Computed values

With PBEsol, we obtain for HgZn3TeSe3 in Pm an incompressibility of 57 GPa.
Calculations on cubic ZrPdAgSn in #216 with HSE12s yield an incompressibility of 133 GPa.
With PBEsol, we obtain for cubic NbRuCuAl in #216 an incompressibility of 203 GPa.
With r2SCAN, we obtain for orthorhombic InAl₂P₂N in #44 an incompressibility of 104 GPa.
With PET-OMat-S (machine-learned potential), we obtain for HfTiAsP in P63mc an incompressibility of 130 GPa.
Calculations on Hf2GaN in P63/mmc with PET-OMat-S (machine-learned potential) yield an incompressibility of 155 GPa.
Calculations on tetragonal LaAuZn₂Ga in #119 with HSE06 yield an incompressibility of 79 GPa.
Calculations on trigonal Cs₃RbNa₂Sb₂ in #156 with PET-OMAD-S (machine-learned potential) yield an incompressibility of 12 GPa.
Calculations on monoclinic PbHg₂S₃ in #9 with PBEsol yield an incompressibility of 30 GPa.
Calculations on trigonal TaGeAs in #153 with HSE06 yield an incompressibility of 161 GPa.
Calculations on trigonal Y₃Sb₂Te in #164 with SevenNet-0 (machine-learned potential) yield an incompressibility of 59 GPa.
With PBEsol, we obtain for hexagonal NaAcTe₂ in #194 an incompressibility of 27 GPa.
Calculations on orthorhombic CuGaSTe in #24 with PBEsol yield an incompressibility of 68 GPa.
Calculations on TiNiSi in P63mc with HSE06 yield an incompressibility of 178 GPa.
Calculations on MgCd2ZnTe4 in P-42m with PBEsol yield an incompressibility of 42 GPa.
Calculations on tetragonal sodium tetrathiotantalate in #121 with HSE06 yield an incompressibility of 24 GPa.
Calculations on Ti3Mo4 in R3m with MACE-MPA-0 (machine-learned potential) yield an incompressibility of 184 GPa.
With PBEsol, we obtain for hexagonal Sc₂SeS in #194 an incompressibility of 102 GPa.
Calculations on In4Ga3Sb3As4 in R3m with PET-OMAD-S (machine-learned potential) yield an incompressibility of 49 GPa.
With PBEsol, we obtain for Cu2CoSiS4 in Pc (remark: not the ground state) an incompressibility of 93 GPa.
With PBEsol, we obtain for orthorhombic Ca₂BiInS₅ in #36 an incompressibility of 51 GPa.
With MACE-MPA-0 (machine-learned potential), we obtain for cubic NiIr₃ in #221 an incompressibility of 341 GPa.
With PET-OMat-S (machine-learned potential), we obtain for hexagonal BaPd₂Cu₃ in #191 an incompressibility of 83 GPa.
With PBEsol, we obtain for cubic ScZrCo₄ in #216 an incompressibility of 195 GPa.
Calculations on Ba2Mg2Al5Ga in C222 with PBEsol (remark: doubtful: it relaxed to a cell whose proportions differ from the given one's by over 8%) yield an incompressibility of 48 GPa.
With PBEsol, we obtain for Sr2TiZrO6 in C2/m an incompressibility of 170 GPa.
With PBEsol, we obtain for orthorhombic NbRuNiCu in #47 an incompressibility of 235 GPa.
With PET-OMAD-S (machine-learned potential), we obtain for trigonal Y₃PdHg₂ in #164 an incompressibility of 77 GPa.
With SevenNet-0 (machine-learned potential), we obtain for orthorhombic cesium nitrite in #44 (remark: doubtful: the cell is unstable against strain in DFT) an incompressibility of 15 GPa.
With SevenNet-l3i5 (machine-learned potential), we obtain for trigonal CsIrO₂ in #164 an incompressibility of 150 GPa.
In experiments on Bi2Se3 (rhombohedral tetradymite, R-3m), the bulk modulus is 53 GPa (300 K, high-pressure powder XRD). Calculations on monoclinic bismuth triselenide in #11 with PBEsol yield an incompressibility of 26 GPa.
With r2SCAN, we obtain for rhombohedral YRhH₆ in #166 an incompressibility of 82 GPa.